DFT results

| Formula | Space group | System | Theory | Result | expt. |
|---|---|---|---|---|---|
| 27R-SiC | - | - | MGGAC | calculated minimum direct band gap 3.979 eV | SiC (cubic, F-43m): smallest direct gap 6.0 eV (300 K) |
| C₁₀H₁₀Cl₂HgN₆O₂ | P1̄ | - | M11 | calculated minimum direct band gap 8.972 eV | - |
| C₆Al₂Cl₁₀N₂S₄ | P1̄ | uniaxially strained by +2% along [001] | DD-r2SCANH | calculated minimum direct band gap 2.547 eV | - |
| ordered Cd₀.₅Zn₀.₅GeO₂ | Imm2 | at the lattice parameters of CdSn₂ZnO₄ | HSE06 | calculated minimum direct band gap 2.134 eV | - |
| γ-Mg₂GeO₄ | - | - | r2SCAN+D3(BJ) | calculated minimum direct band gap 4.123 eV | Mg2GeO4 (spinel, Fd-3m): optical gap 5.1 eV (film, spectroscopic ellipsometry) |
| LuCuSSe | C2/m | - | OFR2 | calculated minimum direct band gap 1.491 eV | - |
| C₂₆H₁₂Te₈ | P1̄ | - | DD-RSH-CAM | calculated minimum direct band gap 2.305 eV | - |
| ordered Na₀.₅Li₀.₅ScS₂ | P3m1 | - | HSE06 | calculated minimum direct band gap 3.449 eV; hole effective mass (harmonic mean over directions) 0.516 m_e | - |
| C4H6O2S2 | P-1 | - | HSE06+D3 | calculated minimum direct band gap 3.924 eV; hole effective mass (harmonic mean over directions) 5.852 m_e | - |
| BeMg₃S₄ | I4̄2m | - | HSE06 | calculated minimum direct band gap 4.536 eV; hole effective mass (harmonic mean over directions) 0.634 m_e | - |
| wurtzite BP | P63mc | +2.25% shear strain between [1-100] and [11-20] | PBE0-1/3 | calculated minimum direct band gap 4.630 eV; E(ε) − E(0) 3.496 meV atom⁻¹; tangential stress 4.348 GPa | BP (F-43m): smallest direct gap 4.25 eV (film, photo- and electroreflectance) |
| Mg₂Pb₅S₅Se₂ | Cm | uniaxially strained by -3% along [010] | HSE06 | calculated minimum direct band gap 1.273 eV | - |
| W2TiS5Te | Cm | -0.5% biaxial strain in the (001) plane | HSE06+D3 | calculated minimum direct band gap 0.846 eV; E(ε) − E(0) 0.470 meV atom⁻¹; mean in-plane stress (negative in compression) -0.572 GPa | - |
| Pb₂CdSnSe₄ | P3m1 | - | PBE0 | calculated minimum direct band gap 2.378 eV | - |
| Li₄HF₃ | Pm3̄m | uniaxially strained by +0.75% along [111] | TPSSh | calculated minimum direct band gap 8.298 eV | - |
| InAl₂As₃ | Imm2 | uniaxially strained by +1% along [001] | HSE06@PBE | calculated minimum direct band gap 1.764 eV | - |